Computed values

Task: estimate the PET-OMat-S (machine-learned potential) result for NiRuSi4 (space group P4/mmm) ((1,1) superlattice).
Answer: incompressibility 152 GPa

Q: What does DFT (PBE) give for AlGaN2 (space group P3m1) ((1,1) superlattice)?
A: The V/N is 11.2 Å³/atom.

Task: estimate the DFT (PBEsol) result for a freestanding sheet of MoSeTe (untwisted bilayer, Se facing a hollow of the other layer).
Answer: calculated Eg (direct) 0.739 eV

Q: What does DFT-LDA give for BaHfO6SnSr (space group F-43m) ((1,1) superlattice)?
A: The calculated band gap is 3.95 eV.

Q: What does DFT (PBE) give for CHfNZr (space group P-6m2) ((4,4) superlattice)?
A: The V/N is 12.4 Å³/atom.

Task: estimate the SevenNet-l3i5 (machine-learned potential) result for TiCoPtCu (space group Pmmm).
Answer: V/N 13.4 Å³/atom

Task: estimate the MACE-MPA-0 (machine-learned potential) result for Al2InN2Sb (space group Imm2).
Answer: V/N 17.4 Å³/atom

Q: What does DFT (PBE) give for Ba2F2IBr (space group P21/m) (2 + 2 superlattice)?
A: The V/N is 28.2 Å³/atom.

Task: estimate the SevenNet-l3i5+D3(BJ) (machine-learned potential) result for a sheet of GeSSe (two layers, parallel, Se over Ge).
Answer: adhesion energy between the two layers 0.314 J/m2

Task: estimate the HSE06 hybrid DFT result for a freestanding sheet of S2Ti.
Answer: calculated band gap 0.58 eV

Task: estimate the Stillinger-Weber (force field) result for Hg2SSe (space group P3m1).
Answer: V/N 26.6 Å³/atom

Q: What does DFT (PBEsol) give for GeNi2SiTi2 (space group R3m) ((1,1) superlattice)?
A: The ρ_calc is 6.083 g cm⁻³, the mean distance to the closest neighbouring atom is 2.384 Å, the a-axis length is 3.926 Å, the c is 19.25 Å, the average nearest-neighbor distance around Si (CN = 4) is 2.389 Å and the average nearest-neighbor distance around Ge (CN = 4) is 2.421 Å.

Q: What does DFT (PBE) give for HfTiCN (space group P3m1)?
A: The enthalpy of formation is -1.11 eV atom⁻¹.

Q: What does PET-MAD-S 1.6 (machine-learned potential) give for Br3Cd2Cl3Cs2 (space group R-3m) ((1,1) superlattice)?
A: The incompressibility is 30 GPa.

Task: estimate the PET-OMAD-S (machine-learned potential) result for CsSnBrICl (space group P4/mmm) (2 + 2 superlattice).
Answer: V/N 39.4 Å³/atom

Q: What does GFN1-xTB (tight binding) give for MoNbSe4 (space group P-6m2)?
A: The V/N is 18.8 Å³/atom.

Q: What does r²SCAN+rVV10 give for a freestanding sheet of Bi2SSe2 (parallel-stacked bilayer, Se on top of Bi)?
A: The VBM depth below vacuum is 5.88 eV.

Q: What does DFT (PBEsol) give for L12 Fe3Pt (space group Pm-3m)?
A: The net magnetization is 2.00 μB per atom.
When it is measured, the saturation moment per atom is 2.15 μB.

Q: What does PET-OMat-S (machine-learned potential) give for half-Heusler CuMgSb (space group F-43m)?
A: The V/N is 20.2 Å³/atom.
Experimentally, it has a volume of 19.55 Å³/atom (diffraction).

Task: estimate the WC result for GaN3Sc2 (space group Immm).
Answer: calculated band gap 0.79 eV

Task: estimate the MS2 result for GeSeSnTe (space group Pm) (remark: doubtful: it includes the strain energy of another functional's geometry).
Answer: enthalpy of formation -0.19 eV atom⁻¹

Task: estimate the MACE-MPA-0 (machine-learned potential) result for Hf2C (space group P42/mnm).
Answer: enthalpy of formation -0.67 eV atom⁻¹

Task: estimate the DFT (PBEsol) result for Li2NbO6Ta (space group R3) ((1,1) superlattice).
Answer: V/N 10.5 Å³/atom

Task: estimate the r2SCAN meta-GGA result for AlAs2Ga3Sb2 (space group Pmm2) ((2,2) superlattice).
Answer: ρ_calc 5.063 g cm⁻³, mean distance to the closest neighbouring atom 2.543 Å, a-axis length 4.187 Å, b lattice parameter 8.373 Å, c 11.78 Å and average nearest-neighbor distance around Sb (CN = 4) 2.624 Å

Q: What does MACE-MPA-0+D3(BJ) (machine-learned potential) give for SnGeO4 (space group P-421m)?
A: The enthalpy of formation is -1.88 eV atom⁻¹.

Q: What does EAM (force field) give for CoNiPt (space group P3m1)?
A: The C44 is 53.79 GPa and the maximum phonon frequency at Γ (simulation cell) is 278.0 cm^-1.

Q: What does PBE+D3(BJ) give for a freestanding sheet of InTe (double layer, interlayer rotation 180°, Te at the In top site)?
A: The E_vac − E_CBM is 4.06 eV.

Task: estimate the PBE+D3(BJ) result for a freestanding sheet of Al2SeTe (parallel-stacked bilayer, Se on top of Te).
Answer: a-axis length 3.898 Å, mean distance to the closest neighbouring atom 2.549 Å, thickness excluding van der Waals radii 14.02 Å and interlayer separation d (center to center) 8.993 Å

Task: estimate the DFT-LDA result for Li4O6SeTe (space group P1) ((2,2) superlattice).
Answer: average nearest-neighbor distance around Se (CN = 3) 1.735 Å

Task: estimate the DFT-LDA result for a sheet of ZrS2 (two layers, parallel, S over a deeper S).
Answer: calculated band gap 0.84 eV

Q: What does DFT-LDA give for a freestanding sheet of GaSe?
A: The calculated band gap is 2.16 eV.

Q: What does PET-OMat-S (machine-learned potential) give for CNNbZr (space group Pmm2) ((2,2) superlattice)?
A: The enthalpy of formation is -1.09 eV atom⁻¹.